DFT results

Task: estimate the HSEsol result for a nanosheet of Ga4In2Te3S3.
Answer: theoretical width of the largest electronic gap close to E_F 2.089 eV and theoretical energy of the lowest unoccupied state relative to the highest occupied state 2.089 eV

Task: estimate the TASK result for the Se_{O} defect (3-fold site) in SnBi12O20 (I23) (1 in every 20 substituted).
Answer: theoretical width of the largest electronic gap close to E_F 3.255 eV and theoretical energy of the lowest unoccupied state relative to the highest occupied state 3.255 eV
Experimentally, undoped SnBi12O20 (I23) has a band gap of 2.86 eV (powder, 295 K, diffuse reflectance).

Task: estimate the AK13 result for Bi2Si3O9 (P63/m).
Answer: theoretical width of the largest electronic gap close to E_F 4.848 eV and theoretical energy of the lowest unoccupied state relative to the highest occupied state 4.848 eV

Task: estimate the GW (G₀W₀@r2SCAN) result for the Sn_{Si} defect in ZnSiO3 (Ibam) (25% Sn doping).
Answer: theoretical width of the largest electronic gap close to E_F 5.287 eV and theoretical energy of the lowest unoccupied state relative to the highest occupied state 5.287 eV

Task: estimate the HSE result for Zn substituting for Ag in chalcopyrite AgGaS2 (I-42d) (25% Zn).
Answer: theoretical width of the largest electronic gap close to E_F 1.617 eV and theoretical energy of the lowest unoccupied state relative to the highest occupied state 0.000 eV
Experiment gives undoped AgGaS2 (chalcopyrite, I-42d) a band gap of 2.55 eV.

Q: What does B3PW91 give for the V_{Y}⁰ defect in YLiPo2 (R-3m) (simulation box of 28 atoms)?
A: The theoretical width of the largest electronic gap close to E_F is 1.118 eV and the maximum local spin moment is 0.173 Bohr magnetons.

Q: What does DFT-LDA give for the Hg_{Cd} defect (site 2 of 2) in Zn2Cd3Mg3Se8 (P-4) (1 in every 6 substituted)?
A: The theoretical width of the largest electronic gap close to E_F is 1.019 eV and the theoretical energy of the lowest unoccupied state relative to the highest occupied state is 1.019 eV.

Q: What does HSE06+D3(BJ) give for Sn2ZrHf2Se10 (P-3m1)?
A: The theoretical width of the largest electronic gap close to E_F is 0.855 eV and the theoretical energy of the lowest unoccupied state relative to the highest occupied state is 0.855 eV.